Computed values

| Compound | Space group | Case | experiment | Functional | Result |
|---|---|---|---|---|---|
| cubic MgZn | Pm3̄m, cubic | under 2.5 GPa | - | PBEsol | atomic volume 16.6 A^3/atom |
| orthorhombic TiF₂Br₂ | Cmmm, orthorhombic | ε_biax = +2% in the (010) plane, all other strains zero | - | LDA | strain-induced change in total energy 9.712 meV atom⁻¹; avg. in-plane stress (+ = tension) 3.200 GPa |
| rhombohedral ZrSi₃O₈ | R3m, rhombohedral | under 1 GPa | - | HSE06@PBE | calculated energy gap 6.14 eV |
| tetragonal zirconium(IV) oxide | - | - | ZrO2 (P21/c): formation enthalpy -1101 kJ/mol (at 298.15 K) | revPBE | formation enthalpy -3.24 eV per atom |
| orthorhombic BaSrRu₂O₆ | Imm2, orthorhombic | ε_biax = -2.4% in the (001) plane, all other strains zero | - | PBE | calculated energy gap 0.00 eV |
| orthorhombic Hf₂ZrO₆ | Immm, orthorhombic | - | - | HSE06@PBE | calculated minimum direct energy gap 5.491 eV |
| ferroelectric LiTaO3 | R3c | - | smallest direct gap 4.9 eV (298 K) | GW (G0W0 from PBE) | calculated minimum direct energy gap 5.417 eV |
| monoclinic Mg₃Zn₅SSe₇ | Pm, monoclinic | (010) plane strained biaxially by +1.5% | - | PBE | conduction-band effective mass 0.13 m_0 |